Bi2Se3 (bismuth selenide) (Fd-3m) / r²SCAN+rVV10 / K0: 9 GPa [expt.: Bi2Se3 (R-3m): bulk modulus 32.9 GPa (powder, equation-of-state fit)]
TiTa3N6 (C2/m) / DFT-r2SCAN / net magnetization: 0.0 μB/atom
MnAlBO5 (P4/nmm) / r²SCAN+U / mass density: 3.47 g/cc / energy above the lowest-energy combination of other phases: 296 meV per atom
Ti3FeN (Pm-3m), double counting: fixed, bands: r2scan, kelvin: 600 / r²SCAN+DMFT at 600 K with a fixed double counting, paramagnetic / DMFT bandgap Eg in the PM phase: 0.0 eV
Al(NO3)2F (C2/c) / r²SCAN+rVV10 / formation energy: -1.2 eV per atom
Zr3O3N2 (Cmcm) / diffusion Monte Carlo on cohesion (with LDA's fixed nodes) / diffusion Monte Carlo cohesive energy: 7.52 eV per atom
NiTi2NbN5 (P-1) / DFT-r2SCAN / calculated energy band gap: 1.0 eV
YFe2Ge2 (I4/mmm), element: Fe / r²SCAN, contact part / Fermi contact hyperfine field at Fe: 8.1 T